HSE06 run on tetragonal rubidium yttrium fluoride Rb3YF6 [#139] finished: calculated bandgap = 7.0 eV
G0W0 with spin-orbit coupling run on cubic pyrochlore Sc2Ge2O7 finished: calculated bandgap = 6.4 eV
r2SCAN run on Li3SrCuN2 [I41md] finished: calculated bandgap = 0.5 eV
HSE06 with spin-orbit coupling run on SrSb2 [P21/m] finished: calculated bandgap = 0.0 eV
HSE06 run on rhombohedral sodium yttrium sulfide NaYS2 [#166] finished: calculated bandgap = 3.3 eV [measured: NaYS2 (R-3m): band gap = 4.01 eV (doped, band edge in photoluminescence excitation)]
HSE06 run on tetragonal zinc tin sulfide Zn2SnS4 [#121] finished: calculated bandgap = 2.9 eV
DD-RSH-CAM run on orthorhombic Cl [#64] finished: calculated bandgap = 5.1 eV
r2SCAN run on tetragonal intermetallic Sc5ZrCo4 [#123] finished: calculated bandgap = 0.0 eV
HSE06 run on PtSnTe [P213] finished: calculated bandgap = 0.2 eV
r²SCAN+rVV10 run on orthorhombic potassium lanthanum copper selenide KLa2CuSe4 [#63] finished: calculated bandgap = 1.2 eV
r2SCAN run on Hf3Co8Ga [R3m] finished: calculated bandgap = 0.0 eV
HSE06 with spin-orbit coupling run on tetragonal Hg2SnSiAs4 [#82] finished: calculated bandgap = 0.0 eV
HSE06 run on rhombohedral YBi(BO3)2 [#148] finished: calculated bandgap = 5.2 eV
HSE06 run on Ca5P8 [C2/m] finished: calculated bandgap = 1.9 eV
HSE06 run on monoclinic Sc2(SeO3)2(SeO4) [#14] finished: calculated bandgap = 5.7 eV
r2SCAN run on kotulskite (PdTe) [P63/mmc] finished: calculated bandgap = 0.0 eV [measured: band gap = 0 eV (a metal, no gap)]
HSE06 run on trigonal Ca(SH)2 [#164] finished: calculated bandgap = 4.7 eV
HSE06 run on monoclinic Bi2O2(SO4) [#15] finished: calculated bandgap = 4.0 eV
GW (G0W0 from HSE06) run on orthorhombic rubidium lithium niobium selenide Rb2LiNbSe4 [#70] finished: calculated bandgap = 3.4 eV
r²SCAN0 run on Ba3P6O6N8 [P-3] finished: calculated bandgap = 7.1 eV
HSE06 run on Rb2K5O2Br3 [I4/mmm] finished: calculated bandgap = 2.1 eV
HSE06 run on monoclinic Sr2SiS4 [#11] finished: calculated bandgap = 4.0 eV [measured: optical gap = 4.35 eV (roughly, the onset of absorption, at an unstated temperature, by diffuse reflectance, on a powder)]
r2SCAN run on tetragonal lanthanum boride LaB4 [#127] finished: calculated bandgap = 0.0 eV [measured: band gap = 0 eV (metallic, no gap)]
HSE06 run on trigonal YCrTeO6 [#163] finished: calculated bandgap = 4.5 eV